Calculated properties

DFT (PBEsol) predicts that Mg2PCl(11-20) surface [No. 187] (9.0 Å film) has a surface energy of 0.20 J/m².
DFT-LDA gives NiAs-type SnCu(10-10) surface (10.9 Å film) (remark: doubtful: it includes the strain energy of another functional's geometry) a surface energy of 1.13 J/m².
DFT (PBEsol) gives YLu3O3S3 [No. 6] an energy of mixing from Y4O3S3 and Lu4O3S3 in the Pm structure of 0.299 meV/atom.
In experiments on Nb3Sn (Pm-3n), the volume is 18.49 Å³/atom (diffraction). DFT (PBEsol) gives A15 Nb3Sn [Pm-3n] a volume of 18.4 Å³ per atom.